Simulation summary

cubic Ga4 N3 P1 [No. 215] by DFT (PBEsol) → longitudinal sound velocity v$_l$ (polycrystalline) 6.832 km s⁻¹, v$_t$ (polycrystal) 3.861 km s⁻¹, Debye characteristic temperature from elastic data 539.2 K
tetragonal Hg1 Se1 Te2 Zn2 [No. 119] by Stillinger-Weber (force field) → stiffness matrix element C44 27.55 GPa, Poisson's ratio (Voigt–Reuss–Hill average) 0.336, longitudinal sound velocity v$_l$ (polycrystalline) 3.565 km s⁻¹, v$_t$ (polycrystal) 1.772 km s⁻¹, Debye characteristic temperature from elastic data 194.9 K
orthorhombic Cu1 Ti1 [No. 62] by DFT (LDA) (remark: doubtful: it includes the strain energy of another functional's geometry) → ΔH$_f$ -0.1 eV/atom [measured: Cu1 Ti1 (P4/nmm): formation enthalpy -19.2 kJ/mol, or -0.0995 eV/atom (powder, high-temperature calorimetry)]
beta-PdCu by DFT (r2SCAN) → electron-phonon coupling strength λ 0.097, electronic mean free path at T = 300 K 34.82 nm
B3 beryllium telluride by DFT (PBEsol) (remark: without LO-TO splitting) → top zone-centre optical mode 473 cm-1 [measured: BeTe (F-43m): highest zone-centre phonon 461 cm⁻¹ (film, Raman scattering)]
2H-silicon carbide [No. 186], +3% biaxial strain in the (0001) plane by GFN1-xTB (tight binding) → calculated minimum direct band gap 4.326 eV [measured: unstrained SiC (cubic, F-43m): smallest direct gap 6.0 eV (300 K)]
tetragonal Ag1 Cu2 Pt1 [No. 119] by DFT (r2SCAN) → stiffness matrix element C13 147.5 GPa, stiffness matrix element C33 210.3 GPa, stiffness matrix element C44 55.47 GPa, orientationally averaged unscreened plasma frequency 6.739 eV, free-carrier plasma energy in the ab plane 6.759 eV, c-axis Drude plasma frequency 6.697 eV
hexagonal titanium diboride by DFT (PBE) → volume per atom 9 Å³/atom [measured: volume 8.59 Å³/atom (diffraction)]
zinc-blende indium(III) phosphide [No. 216], +3% uniaxial strain along [001] by CHGNet 0.3.0 (machine-learned potential) → E$_{strain}$ 1.618 meV atom⁻¹, longitudinal stress in uniaxial tension (+) or compression (−) 0.522 GPa
cubic lithium bismuthide by MS2 (remark: doubtful: it includes the strain energy of another functional's geometry) → ΔH$_f$ -0.6 eV/atom [measured: formation enthalpy -232.3 kJ/mol]
rock-salt LaP [Fm-3m], -1.5% uniaxial strain along [001] by PBE+D3 → volume per atom 27 Å³/atom [measured: unstrained LaP (Fm-3m): volume 27.34 Å³/atom (diffraction)]
Rb3KI4 [Pm-3m] by DFT (PBEsol) → longitudinal sound velocity v$_l$ (polycrystalline) 2.297 km s⁻¹, v$_t$ (polycrystal) 1.243 km s⁻¹, Debye characteristic temperature from elastic data 114.1 K